## trigonal InGaSb2 (P3m1)
r2SCAN results
remark: without LO-TO splitting
highest zone-center phonon: 212 cm⁻¹

## rhombohedral Hg2Ga2O5 (R3m)
vdW-DF-cx results
remark: doubtful: it includes the strain energy of another functional's geometry
formation energy: -1.16 eV per atom

## ZrSc2Pt3Pd3In3 (Imm2)
MACE-MPA-0 (machine-learned potential) results
remark: doubtful: the cell and its end members may not have kept one structure
energy of mixing from ScPtPdIn and ZrPtPdIn in the F-43m structure: 1.067 meV/atom

## monoclinic Re2MoS3Se2Te (Cm)
rVV10 results
shear modulus (Hill average): 26.47 GPa
Young's modulus (Hill average): 66.95 GPa
highest zone-centre vibration of the computed cell: 390.6 cm⁻¹
Poisson's ratio (Hill average): 0.265

## tetragonal MgTiGa2 (P4/mmm), -0.8% [001] uniaxial strain
LDA results
density of states within about 0.2 eV of the Fermi level: 0.383 states/eV per atom
mean Fermi velocity: 5.225 10⁵ m/s
energy relative to the unstrained cell: 0.492 meV/atom
uniaxial stress, positive in tension: -1.275 GPa

## trigonal NaSrGaF6 (P312)
r2SCAN results
volume: 14.5 Å³ per atom

## orthorhombic Nb3MoRu2 (Cmmm), (001) in-plane biaxial strain of -0.75%
HSE06 results
calculated band gap: 0.00 eV

## tetragonal Hf2Si (I4/mcm)
r2SCAN results
volume: 18.5 Å³ per atom

## monoclinic PtCl3I (C2/m), +2.4% biaxial strain in (001), no Poisson relaxation
HSE06+D3(BJ) results
calculated smallest direct gap: 1.339 eV

## tetragonal TiIrAg2 (P4/mmm)
PET-OMat-S (machine-learned potential) results
volume: 16.2 Å³ per atom

## trigonal Ba5V4O15 (P-3m1)
HLE17 results
electron effective mass: 1.51 electron masses

## In3Al2P3As2 (Imm2), +2% biaxial strain in the (001) plane, other dimensions held
PBEsol results
energy relative to the unstrained cell: 8.991 meV/atom
mean in-plane stress, positive in tension: 2.841 GPa

## GaAl4PSb4 (R3m), +3% biaxial strain in the (0001) plane
PBEsol results
energy relative to the unstrained cell: 17.61 meV/atom
mean in-plane stress, positive in tension: 3.304 GPa

## rock salt InN, (110) in-plane biaxial strain of -2.4%
HSE06 results
volume: 12.1 Å³ per atom
observed: unstrained InN (P63mc): volume 15.39 Å³/atom (diffraction)

## monoclinic Mg3CdSe4 (Cm)
PBEsol results
shear modulus (Hill average): 14.45 GPa
Young's modulus (Hill average): 39.46 GPa
highest zone-centre vibration of the computed cell: 307.1 cm⁻¹
energy of mixing from CdSe and MgSe in the P63mc structure: 2.203 meV/atom
Poisson's ratio (Hill average): 0.365
longitudinal speed of sound in a polycrystal: 4.178 km/s

## Pt3Au6ZnHg2 (Cmm2)
PET-OMat-S (machine-learned potential) results
bulk modulus: 125 GPa

## AgAlSe2 (P-4m2)
r2SCAN+D3(BJ) results
calculated band gap: 1.30 eV
observed: AgAlSe2 (I-42d): band gap 2.55 eV

## orthorhombic Ag2GeS2Te (Cmc21)
PBEsol results
calculated band gap: 0.32 eV

## cubic Pd7Co (Fm-3m)
MACE-MPA-0 (machine-learned potential) results
shear modulus (Hill average): 58.92 GPa
Young's modulus (Hill average): 156.6 GPa
elastic constant C11: 193.3 GPa
elastic constant C12: 131.7 GPa
elastic constant C44: 90.72 GPa
Poisson's ratio (Hill average): 0.329

## monoclinic Zn2MoWS8 (P2)
r2SCAN+rVV10+SOC results
energy of mixing from ZnMoS4 and ZnWS4 in the P2/c structure: -0.111 meV/atom

## trigonal Sc3GaO6 (P-3m1), cell parameters taken from Sc3InO6
HSE06 results
mean distance to the nearest neighbour: 2.083 Å
mean distance from the Ga site to its 6 nearest neighbours: 2.173 Å

## orthorhombic YSeI (Pmmn), -3% biaxial strain in (001), no Poisson relaxation
rVV10 results
lowest optical phonon at the zone centre (negative if imaginary): 38.82 cm⁻¹

## tetragonal NbTi2AlB (P4/mmm)
PBEsol results
remark: without LO-TO splitting
highest zone-center phonon: 738 cm⁻¹

## orthorhombic Rh2CuNi3 (Cmmm)
PET-OMat-S (machine-learned potential) results
lowest optical phonon at the zone centre (negative if imaginary): -75.70 cm⁻¹

## A15 V3Pt (Pm-3n), -0.75% [110] uniaxial strain
r2SCAN+SOC results
volume: 13.6 Å³ per atom
observed: unstrained V3Pt (Pm-3n): volume 13.89 Å³/atom (diffraction)

## rhombohedral Pt2Cu3 (R-3m), (0001) in-plane biaxial strain of -1.2%
r2SCAN results
remark: without LO-TO splitting
highest zone-center phonon: 249 cm⁻¹

## orthorhombic NbPtSi (Pnma), cell parameters taken from HfPtSi
r2SCAN results
mean distance to the nearest neighbour: 2.524 Å
mean distance from the Nb site to its 15 nearest neighbours: 3.028 Å

## tetragonal PdNiCu4 (P4/mmm)
r2SCAN+rVV10 results
volume: 11.7 Å³ per atom

## BeTe (Fm-3m)
PET-OMat-S (machine-learned potential) results
energy relative to the zinc blende structure: 512.4 meV/atom

## cubic TiPtAl2 (Fm-3m)
LDA results
density of states within about 0.2 eV of the Fermi level: 1.053 states/eV per atom
mean Fermi velocity: 2.209 10⁵ m/s
spin polarisation near the Fermi level: 21.02 %
largest spin moment on one atom: 0.912 μB

## triclinic CaAlGa3O7 (P1)
r2SCAN results
remark: doubtful: the cell isn't fully relaxed; without LO-TO splitting
highest zone-center phonon: 877 cm⁻¹

## orthorhombic Fr2AgBiBr3Cl3 (Fmm2)
optB88-vdW results
volume: 34.2 Å³ per atom